Crystal  Symmetry  Case  Theory  Remark  Result  experiment
monoclinic GaAl<sub>5</sub>N<sub>3</sub>P<sub>3</sub>  Cm, #8  (001) in-plane biaxial strain of -1%  MACE-MPA-0 (machine-learned potential)  -  average volume per atom 14.9 Å3/atom  -
BaSnS3  P63/mmc  -  GGA-PBEsol  doubtful: the gap is so narrow that the bands may be inverted  hole conductivity effective mass (directional harmonic mean) 0.539 m_e  -
Ti6CN5  P2/m  +3% uniaxial strain along [010]  LDA  doubtful: the average over energy may be far from the value at the Fermi level itself, and can even change the other way  N(E) within ~0.4 eV of E<sub>F</sub> 0.404 states/eV per atom  -
tetragonal Zr<sub>4</sub>CoAg  I422, #97  -  GGA-PBE  -  mass density 7.434 g/cm3; mean nearest-neighbour distance 2.782 Å; lattice constant a 6.684 Å; unit cell dimension c 5.317 Å; average distance from the Ag site to its 10 nearest neighbors 2.807 Å  -
cubic Sb<sub>2</sub>O<sub>3</sub>  Fd-3m, #227  -  HSE06@PBE  -  calculated energy gap 4.05 eV  optical gap = 4.0 eV (roughly, for indirect transitions, at an unstated temperature, by optical measurements)
tetragonal ordered Sc<sub>0.5</sub>In<sub>0.5</sub>N  P4/mmm, #123  uniaxial strain ε = -1.5% along [001]  PET-OMat-S+D3(BJ) (machine-learned potential)  -  lowest zone-center optical phonon frequency (negative if imaginary) 159.9 1/cm  -
monoclinic ordered AlP<sub>0.25</sub>As<sub>0.75</sub>  Cm, #8  -  GGA-PBE  -  static ε<sub>r</sub> 11.3  -
tetragonal ordered Hf<sub>0.5</sub>Zr<sub>0.5</sub>SiO<sub>4</sub>  I-4m2, #119  under an applied pressure of 20 GPa  WC  -  average volume per atom 10.1 Å3/atom  -
GeO2  I41/amd  -  GGA-PBE  -  formation energy -1.53 eV/atom  GeO2 (phase not stated): formation enthalpy = -580 kJ/mol (298 K)
trigonal MgSnAs<sub>2</sub>  P3m1, #156  -  PET-OMAD-S (machine-learned potential)  -  compression modulus 45 GPa  -
trigonal Al<sub>3</sub>NP<sub>2</sub>  P3m1, #156  -  GGA-PBEsol  -  average volume per atom 16.8 Å3/atom  -
rhombohedral ReSSe  R3m, #160  -  LDA  -  average volume per atom 17.7 Å3/atom  -
hexagonal CoSi  P6<sub>3</sub>/mmc, #194  -  GGA-PBE  doubtful: it includes the strain energy of another functional's geometry  energy relative to the Pmmn phase 503.0 meV/atom  -
orthorhombic AuCuSn<sub>8</sub>  C222, #21  uniaxial strain ε = -1.6% along [010]  SevenNet-0 (machine-learned potential)  -  strain energy 0.561 meV/atom; σ<sub>uniaxial</sub> (tensile > 0) -0.419 GPa  -
tetragonal BaPbSn<sub>2</sub>O<sub>6</sub>  P4/mmm, #123  uniaxial strain ε = +1.6% along [110]  GGA-PBEsol  -  calculated lowest direct band-gap energy E<sub>dir</sub> 1.692 eV  -
AlN  F-43m  +1.6% biaxial strain in the (001) plane  PET-OMAD-S+D3(BJ) (machine-learned potential)  -  average volume per atom 10.5 Å3/atom  unstrained AlN (P63mc): volume = 10.43 Å³/atom (diffraction)
hexagonal MgZn<sub>2</sub>Te<sub>3</sub>  P6<sub>3</sub>mc, #186  -  PBE+D3(BJ)  -  formation energy -0.50 eV/atom  -
orthorhombic ordered Mg<sub>0.75</sub>Zn<sub>0.25</sub>O  Imm2, #44  uniaxial strain ε = +2% along [100]  GGA-PBEsol  -  electron effective mass m* 0.30 m_e  -
orthorhombic AgCuS  Cmcm, #63  -  MACE-MPA-0+D3(BJ) (machine-learned potential)  -  average volume per atom 17.9 Å3/atom  volume = 18.00 Å³/atom (diffraction)
orthorhombic TiTa<sub>2</sub>NbRu<sub>4</sub>  Cmmm, #65  -  GGA-PBE  -  average volume per atom 15.6 Å3/atom  -
Ti3Co3GeSi2  P-6  -  SevenNet-0 (machine-learned potential)  without LO-TO splitting  highest phonon wavenumber at q = 0 (without LO–TO splitting) 389 1/cm  -
tetragonal BiOCl  P4/nmm  at 2 GPa  PBE+D3(BJ)  -  ΔV/V<sub>0</sub> -3.192 %  -
rhombohedral GeTiN<sub>2</sub>  R-3m, #166  -  MACE-MPA-0 (machine-learned potential)  -  C11 282.2 GPa; C12 96.38 GPa; C13 90.73 GPa; C33 294.6 GPa; C44 -26.31 GPa  -
LiMg6GaO8  P4/mmm  -1% uniaxial strain along [110]  GGA-PBE  -  strain energy 0.905 meV/atom; σ<sub>uniaxial</sub> (tensile > 0) -2.817 GPa  -
rhombohedral WS<sub>2</sub>  -  under biaxial strain of -2.25% in the (0001) plane, other dimensions fixed  r2SCAN+D3(BJ)  -  lowest zone-center optical phonon frequency (negative if imaginary) 306.6 1/cm; orientationally averaged electronic relative permittivity ε<sub>r</sub>,∞ 10.71; long-wavelength index of refraction (isotropic average) 3.273; optical birefringence (extraordinary minus ordinary) -1.166  WS2 (P63/mmc): size of the birefringence = 1.31 (roughly, optically negative, for light of 1,550 nm, by spectroscopic ellipsometry, on exfoliated multilayer flakes); unstrained WS2 (3R, R3m): electronic permittivity = 6.8 (along c, 77 K, derived from reflectance at 0.83 um, liquid-nitrogen temperature); unstrained WS2 (layered, uniaxial, P63/mmc): refractive index = 2.44 (at 1550 nm, along c, spectroscopic ellipsometry)
rhombohedral ordered ZnSn<sub>0.5</sub>Ge<sub>0.5</sub>O<sub>3</sub>  R3, #146  -  GGA-PBE  without LO-TO splitting  highest phonon wavenumber at q = 0 (without LO–TO splitting) 663 1/cm  -
tetragonal Sr<sub>2</sub>Zn<sub>3</sub>As<sub>2</sub>O<sub>2</sub>  I4/mmm, #139  -  r²SCAN  -  formation energy -1.49 eV/atom  -
trigonal In<sub>2</sub>AlAsSb<sub>2</sub>  P3m1, #156  -  GGA-PBEsol  -  average volume per atom 30.7 Å3/atom  -
tetragonal ordered LiCuSe<sub>0.5</sub>Te<sub>0.5</sub>  P4mm, #99  -  GGA-PBEsol  without LO-TO splitting  highest phonon wavenumber at q = 0 (without LO–TO splitting) 315 1/cm  -
cubic Ca<sub>2</sub>PbZrO<sub>6</sub>  Fm-3m, #225  -  HSE06@PBE  -  calculated lowest direct band-gap energy E<sub>dir</sub> 4.524 eV  -
orthorhombic NbWMo  Fmm2, #42  (001) in-plane biaxial strain of +1.2%  optB88-vdW  -  N(E) within ~0.2 eV of E<sub>F</sub> 0.501 states/eV per atom; avg. Fermi velocity v<sub>F</sub> 7.997 10⁵ m/s  -
monoclinic NbTi<sub>5</sub>O<sub>12</sub>  C2/m, #12  (001) in-plane biaxial strain of -0.8%  GGA-PBEsol  -  strain energy 1.868 meV/atom; half-trace of the in-plane stress tensor (compression negative) -3.314 GPa  -